Simulation summary

1. AlB2-type TiU₂: optB88-vdW computed band-gap energy 0.0 eV
2. Ni₃Pb (Pm-3m), on the lattice of Pd3Pb: hybrid DFT (HSE06) maximum site-projected spin moment 0.771 Bohr magnetons
3. AlMg₂Y (Fm-3m): PET-OMAD-S (machine-learned potential) Hill-averaged shear modulus GH 15.30 GPa, Hill Young's modulus EH 41.39 GPa, stiffness matrix element C11 52.40 GPa, stiffness matrix element C12 43.91 GPa, stiffness matrix element C44 33.34 GPa, Poisson's ratio νH in the Hill approximation 0.352
4. hexagonal dilithium peroxide (P6₃/mmc), -1.5% biaxial strain in the (10-10) plane: hybrid DFT (HSE06) computed direct gap Eg,dir 4.733 eV, strain energy 2.458 meV/atom, ⟨σ∥⟩ (tension positive) -2.880 GPa [observed: unstrained LiO (P63/mmc): optical gap 3.0 eV (powder, 295 K, UV/Vis diffuse reflectance)]
5. Pb2AlNbO6 (Fm-3m): MS0 E_form -2.3 eV per atom
6. CdSeSnTe (P6₃mc): r²SCAN+rVV10 reciprocal of the direction-averaged inverse hole effective mass 0.296 m_e
7. Y4SiO8 (C2/m): HSE06@PBE computed band-gap energy 5.2 eV
8. Pt₃V (Pm-3m), at 6 GPa: DFT-PBEsol computed band-gap energy 0.0 eV
9. IrCo2RuSi4 (Pmmm), at 15 GPa: hybrid DFT (HSE06) computed band-gap energy 0.0 eV
10. CdMg₂MnSeTe₃ (Pm): rSCAN (remark: not the ground state) conduction-band effective mass 0.17 m_e
11. FeMnPtTi (Pmmm), -1.2% uniaxial strain along [001]: MVS (remark: doubtful) magnetization M 1.2 μB per atom
12. GaSbSc₂ (Cmcm), -3.6% uniaxial strain along [001]: hybrid DFT (HSE06) density of states within about 0.2 eV of the Fermi energy 0.374 states/eV per atom
13. AsCNb₃ (Cmcm): r²SCAN+SOC density of states within about 0.2 eV of the Fermi energy 0.501 states/eV per atom
14. Cu₃Ni₇ (C2/m): MACE-MPA-0 (machine-learned potential) lowest zone-center optical phonon frequency (negative if imaginary) 111.3 cm-1
15. Cs₂O₄ScY (P-3m1): hybrid DFT (HSE06) calculated density 5.581 g/cm3, average nearest-neighbor distance 2.453 Å, a-axis length 3.433 Å, unit cell dimension c 13.52 Å, mean distance between the oxygen site and the 3 closest atoms 2.260 Å
16. NiO₆PtSr₂ (P-3m1), on the lattice of Ba2NiPtO6: DD-PBE0 computed direct gap Eg,dir 2.825 eV
17. Ti6VAl5 (P2/m): r²SCAN+rVV10 computed band-gap energy 0.0 eV
18. Sn4SiGe3 (R3m), +1.5% uniaxial strain along [0001]: GFN1-xTB (tight binding) strain energy 1.327 meV/atom, uniaxial stress σ (positive in tension) 1.136 GPa
19. silicon monotelluride (SiTe) (C2), -0.5% uniaxial strain along [100]: rVV10 computed direct gap Eg,dir 0.384 eV
20. Pb₂SnTe₄Zn (C2/m): SevenNet-l3i5 (machine-learned potential) average volume per atom 32 Å^3/atom
21. lutetium(III) sulfide (Lu₂S₃) (R-3m), +2% biaxial strain in the (0001) plane: HSE06+D3 average volume per atom 26 Å^3/atom
22. AuLaO₂ (Pnnm): DFT (r2SCAN) average volume per atom 17 Å^3/atom
23. As₄HgMg₄Zn (P3m1), -4.5% uniaxial strain along [0001]: TASK strong-absorption edge at α = 10 × 10⁴ cm⁻¹ 2.242 eV, reflectivity at 589 nm 33.27 %, index of refraction at 589 nm 3.704, extinction coefficient at 589 nm 0.273, index of refraction at 193 nm 1.692, extinction coefficient at 193 nm 2.683
24. BaAgPO4 (P-421m): DFT-PBEsol median energy of optical transitions 9.593 eV, energy relative to the I-4 ordering 59.66 meV/atom
25. As₂BaLi₄ (R-3m): SCAN+rVV10 reciprocal of the direction-averaged inverse hole effective mass 0.432 m_e
26. Ag₈AuLa₁₀Zn (I4/mmm): DFT (r2SCAN) calculated density 7.573 g/cm3, average nearest-neighbor distance 3.280 Å, a-axis length 5.381 Å, unit cell dimension c 38.09 Å, mean distance between the gold site and the 8 closest atoms 3.256 Å
27. WCl6 (R-3): vdW-DF-C09 (remark: doubtful) conduction-band effective mass 0.85 m_e
28. Cd₅Mg₃S₇Te (Cm): CAM-B3LYP computed direct gap Eg,dir 5.025 eV
29. Nb₈Rh (Fmmm): hybrid DFT (HSE06) computed band-gap energy 0.0 eV
30. COSe (R3m), on the lattice of COS: rVV10 computed direct gap Eg,dir 3.597 eV
31. O₇Sc₂Sr₃ (I4/mmm): DFT-PBEsol average volume per atom 14 Å^3/atom
32. Nb₅Zr₂ (I4/mmm): SevenNet-0 (machine-learned potential) average volume per atom 20 Å^3/atom